DFT results

Task: estimate the WC result for Mo2Al (No. 139).
Answer: electronic DOS in a window of about ±0.2 eV centered on the Fermi energy 0.823 states/eV per atom and average Fermi velocity 3.314 10⁵ m/s

Q: What does PW91 give for L10 PtFe (P4/mmm)?
A: The electronic DOS in a window of about ±0.2 eV centered on the Fermi energy is 0.666 states/eV per atom, the average Fermi velocity is 5.058 10⁵ m/s, the near-EF spin polarization is -40.65 % and the largest local spin magnetic moment μ_spin is 2.905 Bohr magnetons.
In the lab, PtFe (P4/mmm) shows an ordered moment of 2.8 μB (for Fe, by neutron diffraction, on a bulk sample).

Task: estimate the DFT (LDA) result for ScBN2 (No. 187) (using the AlBN2 cell parameters) (remark: doubtful).
Answer: electronic DOS in a window of about ±0.2 eV centered on the Fermi energy 0.101 states/eV per atom

Task: estimate the PW91 result for LiZn3B (No. 191) (remark: doubtful).
Answer: electronic DOS in a window of about ±0.2 eV centered on the Fermi energy 0.244 states/eV per atom